Computed values

Compound & Space group & Case & Method & Result & expt. \\
\hline
IrNiRuTi & P4mm, No. 99 & - & PBE & average DOS within approximately ±0.2 eV of the Fermi level 0.928 states/eV per atom; avg. Fermi velocity vF 2.402 10⁵ m/s & - \\
disilicon dinitride oxide & Cmc2₁, No. 36 & external pressure of 8 GPa & PBEsol & V/N 11.1 Å³ per atom & Si2N2O (Cmc21) at ambient pressure: volume 11.82 Å³/atom (diffraction) \\